{"formula": "MoTiSe2Te2", "sg": "P2/m, No. 10", "case": "at the lattice parameters of HfTiSe2Te2", "xc": "LDA (VWN)", "net magnetic moment [μB per atom]": 0.11}
{"formula": "Bi2S2Te", "sg": "C2/m, No. 12", "case": "uniaxially strained by -1.5% along [100]", "xc": "HSE06+D3(BJ)", "lowest optical phonon at the zone centre (negative if imaginary) [cm⁻¹]": 48.30}
{"formula": "Tl2SiSe3", "sg": "P-1, No. 2", "case": "-2.4% biaxial strain parallel to (001), zero out-of-plane strain", "xc": "PBEsol", "remark": "without LO-TO splitting", "highest zone-center phonon frequency [cm⁻¹]": 448}
{"formula": "LiLuAg2P2", "sg": "P-3m1", "xc": "HSE06", "calculated band gap [eV]": 0.66}
{"formula": "RbKBaSrI6", "sg": "R3, No. 146", "xc": "LDA", "remark": "doubtful: it relaxed to a cell whose proportions differ from the given one's by over 8%", "calculated smallest direct gap [eV]": 3.667}
{"formula": "As2O3 (arsenious oxide)", "sg": "P31c, No. 159", "case": "at a pressure of 10 GPa", "xc": "HISS", "calculated smallest direct gap [eV]": 4.034, "observed": "As2O3 (monoclinic, P21/c) at ambient pressure: band gap = 4.0 eV"}
{"formula": "Ta2MoN3", "sg": "R32, No. 155", "xc": "HSE12s", "calculated band gap [eV]": 0.00}
{"formula": "Cr2InGaO8", "sg": "Imm2, No. 44", "xc": "PBEsol", "density of states within about 0.4 eV of the Fermi level [states/eV per atom]": 0.363, "spin polarisation near the Fermi level [%]": 91.85, "largest spin moment on one atom [μB]": 1.152}
{"formula": "Sr2YAgSe4", "sg": "P2/m, No. 10", "xc": "r2SCAN+SOC", "volume [Å³ per atom]": 27.3}
{"formula": "half-Heusler ScPdBi", "xc": "AM05", "calculated band gap [eV]": 0.20}
{"formula": "B4AsN3", "sg": "P-43m, No. 215", "xc": "RPA@r2SCAN", "energy of mixing from BN and BAs in the F-43m structure [meV/atom]": 719.4}
{"formula": "Sr2SiAl7", "sg": "P-4m2, No. 115", "xc": "PBEsol", "density of states within about 0.2 eV of the Fermi level [states/eV per atom]": 0.311}
{"formula": "CaNiF6", "sg": "R-3, No. 148", "case": "uniaxially strained by +3% along [1-100]", "xc": "LDA", "calculated smallest direct gap [eV]": 1.285}
{"formula": "InB4AsSb4", "sg": "R3m, No. 160", "xc": "r2SCAN", "lowest optical phonon at the zone centre (negative if imaginary) [cm⁻¹]": 14.35}
{"formula": "Sr2HfZrO6", "sg": "I4/m", "xc": "PBEsol", "calculated band gap [eV]": 3.89}
{"formula": "SrSnO3 (strontium tin oxide)", "sg": "Cmcm, No. 63", "xc": "r2SCAN", "bulk modulus [GPa]": 143}
{"formula": "YBiV2O8", "sg": "I-4m2, No. 119", "xc": "DD-r2SCANH+SOC", "calculated smallest direct gap [eV]": 4.742, "observed": "Bi0.5Y0.5VO4 (alloy, I41/amd): band gap = 2.7 eV (diffuse reflectance onset)"}
{"formula": "TePBr", "sg": "P3m1, No. 156", "xc": "r2SCAN+D4", "volume [Å³ per atom]": 26.8}
{"formula": "HfNbRuZn", "sg": "I4/mmm, No. 139", "xc": "r2SCAN", "lowest optical phonon at the zone centre (negative if imaginary) [cm⁻¹]": 97.01}
{"formula": "ZnSbO2F", "sg": "P2_1/m, No. 11", "xc": "MS-PBEl", "hole mass (harmonic mean over directions) [m_e]": 1.488}
{"formula": "La6InPb3", "sg": "Pmm2, No. 25", "xc": "PET-MAD-S 1.6 (machine-learned potential)", "formation energy [eV per atom]": -0.64}
{"formula": "Mn3PtAs", "sg": "P-4m2", "xc": "LDA", "net magnetic moment [μB per atom]": 0.00}
{"formula": "TiRhCuGa", "sg": "F-43m, No. 216", "xc": "BEEF-vdW", "bulk modulus [GPa]": 153}
{"formula": "LiB (lithium monoboride)", "sg": "P6_3/mmc, No. 194", "xc": "r2SCAN", "formation energy [eV per atom]": -0.22}
{"formula": "TiV2Ru", "sg": "Immm", "xc": "optB88-vdW", "density of states within about 0.2 eV of the Fermi level [states/eV per atom]": 0.674, "mean Fermi velocity [10⁵ m/s]": 4.387}
{"formula": "BaMgGeSe4", "sg": "P4/nbm, No. 125", "xc": "r2SCAN", "calculated band gap [eV]": 2.10}
{"formula": "Ti3InO", "sg": "Cmmm, No. 65", "xc": "HSE06", "remark": "doubtful: it includes the strain energy of another functional's geometry", "formation energy [eV per atom]": -1.15}
{"formula": "Cs2SnCl4I2", "sg": "I4/mmm, No. 139", "xc": "PBEsol", "remark": "doubtful", "mean electronic relative permittivity": 3.661, "long-wavelength refractive index (mean over directions)": 1.913}
{"formula": "Ga4PSb3", "sg": "Cm, No. 8", "xc": "PBEsol", "density of states within about 0.2 eV of the Fermi level [states/eV per atom]": 0.040}
{"formula": "TiTe3", "sg": "P21/m", "case": "at 2 GPa", "xc": "LDA", "density of states within about 0.2 eV of the Fermi level [states/eV per atom]": 0.394}
{"formula": "FeSeS", "sg": "Pmn2_1, No. 31", "case": "[010]–[001] shear strain: +0.75%", "xc": "SOGGA", "calculated band gap [eV]": 0.56}
{"formula": "SrPdZnAl2", "sg": "I4mm, No. 107", "xc": "PET-OMat-S (machine-learned potential)", "formation energy [eV per atom]": -0.51}